Simulation summary

[DFT-LDA] defect chalcopyrite cadmium indium telluride (I-4), uniaxial strain ∥ [001]: +1.6%: mean atomic volume = 33 Å³/atom [measured: unstrained CdIn2Te4 (I-4): volume = 34.10 Å³/atom (diffraction)]
[MS2] tetragonal SnZnSe2 (P4mm), lattice fixed to that of SnZnS2: density of states within about 0.2 eV of the Fermi energy = 0.249 states/eV per atom, average vF = 5.030 10⁵ m/s
[HSEsol] trigonal ScYO3 (P3m1): calculated bandgap = 5.4 eV [measured: ScYO3 (amorphous): band gap = 6.0 eV (film)]
[r²SCAN] tetragonal WCo3PtNi3 (P-4m2), uniaxial strain ∥ [110]: +2%: net magnetization = 0.6 μB/atom
[GGA-PBE] WC-type vanadium mononitride: mean atomic volume = 9 Å³/atom [measured: VN (Fm-3m): volume = 8.77 Å³/atom (diffraction)]
[GGA-PBE] tetragonal LaCu2Sn2 (P4/nmm): mean atomic volume = 22 Å³/atom [measured: volume = 20.94 Å³/atom (diffraction)]
[r²SCAN] h-boron nitride (P63/mmc), under 2 GPa pressure: calculated bandgap = 3.8 eV [measured: BN (hexagonal, P63/mmc) at ambient pressure: band gap = 6.4 eV (approximate)]
[r²SCAN] trigonal Cu2AsBr (P3m1), uniaxial strain ∥ [11-20]: -3%: density of states within about 0.2 eV of the Fermi energy = 0.294 states/eV per atom, average vF = 5.825 10⁵ m/s